{"compound": "MnBr2", "space_group": "P-3m1", "method": "DFT-LDA", "remark": "not the ground state", "G_Hill [GPa]": 13.54, "VRH Young's modulus [GPa]": 34.73, "c11 [GPa]": 67.25, "c12 [GPa]": 21.67, "c13 [GPa]": 12.73, "c33 [GPa]": 30.86}
{"compound": "HgTe", "space_group": "P3221", "lab value": "HgTe (F-43m): shear modulus = 14.7 GPa, Young's modulus = 39.4 GPa (290 K, Hill average from single-crystal stiffnesses)", "method": "GGA-PBEsol", "G_Hill [GPa]": 14.95, "VRH Young's modulus [GPa]": 38.75, "c11 [GPa]": 48.08, "c12 [GPa]": 16.47, "c13 [GPa]": 25.82}
{"compound": "cubic perovskite AgF3Mg", "method": "SevenNet-l3i5 (machine-learned potential)", "G_Hill [GPa]": 36.27, "VRH Young's modulus [GPa]": 93.98, "c11 [GPa]": 134.7, "c12 [GPa]": 47.67, "c44 [GPa]": 32.10, "isotropic Poisson ratio (VRH)": 0.296}
{"compound": "Cd3S2Te", "space_group": "P3m1, #156", "method": "SevenNet-0 (machine-learned potential)", "G_Hill [GPa]": 12.10, "VRH Young's modulus [GPa]": 33.11, "c11 [GPa]": 58.95, "c12 [GPa]": 31.93, "c13 [GPa]": 31.55, "c33 [GPa]": 71.21}
{"compound": "AlAsB2Sb2", "space_group": "P3m1, #156", "method": "GGA-PBEsol", "G_Hill [GPa]": 61.96, "VRH Young's modulus [GPa]": 150.9, "c11 [GPa]": 181.8, "c12 [GPa]": 43.22, "c13 [GPa]": 36.77}
{"compound": "Fe2Ni5Pt", "space_group": "Pmmm, #47", "method": "PET-OMat-S (machine-learned potential)", "G_Hill [GPa]": 92.58, "VRH Young's modulus [GPa]": 235.6}
{"compound": "GeNiPt", "space_group": "I-4m2, #119", "method": "PET-OMat-S (machine-learned potential)", "G_Hill [GPa]": 32.89, "VRH Young's modulus [GPa]": 92.26, "c11 [GPa]": 181.9, "c12 [GPa]": 155.6, "c13 [GPa]": 143.3, "c33 [GPa]": 175.4}
{"compound": "Rb4Se4Zr", "space_group": "P-43m, #215", "method": "GGA-PBEsol", "G_Hill [GPa]": 7.50, "VRH Young's modulus [GPa]": 19.43, "c11 [GPa]": 30.23, "c12 [GPa]": 8.56, "c44 [GPa]": 5.84}